## Ga4N3P (P3m1, #156)
r²SCAN results
ΔEf: -0.40 eV per atom

## PtTe2 (Fd-3m)
MACE-MPA-0 (machine-learned potential) results
mean atomic volume: 29.1 Å³/atom
measured: PtTe2 (P-3m1): volume 24.43 Å³/atom (diffraction)

## Al2InPAs2 (Imm2, #44)
TPSS results
hole effective mass (harmonic mean over directions): 0.227 mₑ

## Co2LaF8 (I-42m, #121)
PBE+U results
lattice constant a: 4.914 Å
length of lattice vector c: 12.02 Å

## SnSiO4 (Cmmm, #65), +1% uniaxial strain parallel to [100]
GGA-PBE results
calculated band-gap energy: 1.70 eV

## Co2Cu2InGa (P-6m2)
AM05 results
density of states at the Fermi level: 0.690 states/eV per atom
electron spin polarization in an energy window around EF: -32.87 %
maximum local spin moment: 1.084 μ_B

## MoWO6 (P4cc, #103), (100) biaxial strain, ε = -0.5%
GGA-PBE results
mean atomic volume: 13.8 Å³/atom

## HgMgS2 (R3m, #160), -0.8% uniaxial strain parallel to [11-20]
LDA results
mean atomic volume: 23.3 Å³/atom

## InGaAsSb (P3m1, #156)
PET-MAD-S 1.6 (machine-learned potential) results
ΔEf: -0.30 eV per atom

## CoZrHfP (P2_1/m, #11)
MACE-MPA-0 (machine-learned potential) results
remark: without LO-TO splitting
highest optical phonon frequency at Γ: 297 cm⁻¹

## Al2Ga3InP6 (Cm, #8), (100) biaxial strain, ε = +0.8%
PET-OMAD-S (machine-learned potential) results
mean atomic volume: 21.3 Å³/atom

## Ga4Al4P7As (P3m1), +0.5% uniaxial strain along [0001]
GLLB-SC results
hole effective mass (harmonic mean over directions): 0.310 mₑ

## Al2Ga4N5P (P3m1, #156)
GGA-PBE results
lattice constant a: 3.282 Å
length of lattice vector c: 16.26 Å
density: 4.749 g/cc
average distance from each atom to its closest neighbor: 1.977 Å

## β-Li3PO4 (Pmn21), +0.8% uniaxial strain along [001]
GGA-PBEsol results
conduction-band effective mass: 0.61 mₑ

## YAl3B2N6 (Cm)
rev-vdW-DF2 results
ΔEf: -1.01 eV per atom

## Mg2LaTe3F (P-6m2)
r²SCAN results
remark: doubtful: it includes the strain energy of another functional's geometry
ΔEf: -1.88 eV per atom

## SnZrSr2O6 (I4/m, #87)
LAK results
conduction-band effective mass: 0.55 mₑ

## TiSi3O8 (Cmmm, #65)
GGA-PBEsol results
ΔEf: -2.84 eV per atom

## VTaO5 (Pm, #6), fixed TaNbO5 cell
HSE results
calculated direct gap Eg,dir: 1.788 eV

## PtO2, sheet, +1.6% biaxial strain in its plane
HSE06@PBE results
calculated direct gap Eg,dir: 3.740 eV

## karrooite (magnesium dititanate)
AM05 results
mean atomic volume: 11.4 Å³/atom
measured: volume 11.37 Å³/atom (diffraction)

## Ni2Pt2SiGe3 (Pm, #6), (001) biaxial strain, ε = -2%
GGA-PBEsol results
mean atomic volume: 14.1 Å³/atom

## Ca2SnSb (Amm2), +1.6% biaxial strain in the (010) plane
GGA-PBEsol results
lattice constant a: 4.290 Å
lattice parameter b: 4.655 Å
length of lattice vector c: 11.83 Å
density: 4.506 g/cc
average distance from each atom to its closest neighbor: 3.124 Å
shortest Ca nearest-neighbour distance: 3.205 Å

## indium monosulfide (InS) (F-43m, #216), 1.5 GPa
r2SCAN+rVV10 results
remark: doubtful: it includes the strain energy of another functional's geometry
H − H(C2/m): 456.1 meV per atom